{"formula": "Ba2Sc12Pd10CuSb12S2", "sg": "Pmm2", "xc": "r²SCAN", "atomic volume [Å^3/atom]": 22.6}
{"formula": "NbSi₂", "sg": "Cmcm", "xc": "r²SCAN", "atomic volume [Å^3/atom]": 15.0, "experimental value": "NbSi2 (P6222): volume = 14.60 Å³/atom (diffraction)"}
{"formula": "Cs3Sc2Te4", "sg": "P-3m1", "xc": "r2SCAN+rVV10", "atomic volume [Å^3/atom]": 40.8}
{"formula": "Ni₅O₁₂Ta₃", "sg": "R3c", "xc": "r²SCAN", "atomic volume [Å^3/atom]": 10.7}
{"formula": "N₈Sc₇Th", "sg": "Fm3̄m", "xc": "r²SCAN", "atomic volume [Å^3/atom]": 12.3}
{"formula": "BiGaNi₂", "sg": "P4/nmm", "xc": "r²SCAN", "atomic volume [Å^3/atom]": 17.2}
{"formula": "Au₃Li", "sg": "I4/mmm", "xc": "r²SCAN", "atomic volume [Å^3/atom]": 16.4, "experimental value": "Au3Li (Pm-3m): volume = 15.68 Å³/atom (diffraction)"}
{"formula": "CsAg2PaTe2S2", "sg": "C2/m", "xc": "r2SCANh", "atomic volume [Å^3/atom]": 31.4}
{"formula": "RhSe₄TlZn₂", "sg": "P3m1", "xc": "HSE06", "atomic volume [Å^3/atom]": 23.1}
{"formula": "CdLi₂S₄Sn", "sg": "Pmn2₁", "xc": "r²SCAN", "atomic volume [Å^3/atom]": 22.8, "experimental value": "volume = 22.48 Å³/atom (296 K, diffraction)"}
{"formula": "Cu₂I₄Mg", "sg": "P3̄m1", "xc": "r2SCAN+rVV10", "atomic volume [Å^3/atom]": 29.6}
{"formula": "Hf₂N₂Te", "sg": "Immm", "xc": "HSEsol", "atomic volume [Å^3/atom]": 18.7}
{"formula": "Li₂Ni₆O₇", "sg": "Fm3̄m", "xc": "r²SCAN", "atomic volume [Å^3/atom]": 8.7}
{"formula": "ClPSSeZn₄", "sg": "Pc", "xc": "HSE06", "atomic volume [Å^3/atom]": 22.1}
{"formula": "SnTe₂", "sg": "Pa3̄", "xc": "r²SCAN", "atomic volume [Å^3/atom]": 36.7}
{"formula": "LaB2C", "sg": "R-3m", "xc": "PBEsol", "atomic volume [Å^3/atom]": 12.6}
{"formula": "Y7HfB16", "sg": "P6/mmm", "xc": "r²SCAN", "atomic volume [Å^3/atom]": 11.8}
{"formula": "MgNY₃", "sg": "Pm3̄m", "xc": "r²SCAN", "atomic volume [Å^3/atom]": 23.2}
{"formula": "Cs₅Sc₂Te₄", "sg": "P3̄m1", "xc": "r2SCAN+rVV10", "atomic volume [Å^3/atom]": 48.0}
{"formula": "Tl2Zr8Te9", "sg": "R3m", "xc": "r2SCAN+rVV10", "atomic volume [Å^3/atom]": 25.4}
{"formula": "cubic spinel Ge₃N₄", "xc": "r²SCAN", "atomic volume [Å^3/atom]": 10.0}
{"formula": "BaO₂Sr", "sg": "R3̄m", "xc": "r²SCAN", "atomic volume [Å^3/atom]": 19.2}
{"formula": "AlAu₂GaO₄", "sg": "P3̄m1", "xc": "HSE06", "atomic volume [Å^3/atom]": 11.6}
{"formula": "Be₁₆Bi₂Mg₇Te₂₃", "sg": "P1", "xc": "HSEsol", "atomic volume [Å^3/atom]": 25.6}
{"formula": "PPt₁₅S₁₅Tc", "sg": "P1", "xc": "r²SCAN", "atomic volume [Å^3/atom]": 17.1}
{"formula": "MoO₄Ta", "sg": "P1̄", "xc": "HSE06", "atomic volume [Å^3/atom]": 11.6}
{"formula": "BaHf₆N₉", "sg": "P2/m", "xc": "r²SCAN", "atomic volume [Å^3/atom]": 14.2}
{"formula": "BaCaO₄", "sg": "P1̄", "case": "NM calculation", "xc": "PBE0", "atomic volume [Å^3/atom]": 14.9}
{"formula": "NaCl-type ErSb", "xc": "r²SCAN", "atomic volume [Å^3/atom]": 28.9, "experimental value": "volume = 28.46 Å³/atom (diffraction)"}
{"formula": "BiO₄Sc", "sg": "P2/c", "xc": "HSE06", "atomic volume [Å^3/atom]": 12.5}
{"formula": "Al₂Rh₃Ti", "sg": "Cmme", "xc": "r²SCAN", "atomic volume [Å^3/atom]": 13.8}
{"formula": "KNaNb₂Te₄", "sg": "P3̄m1", "xc": "r2SCAN+rVV10", "atomic volume [Å^3/atom]": 26.4}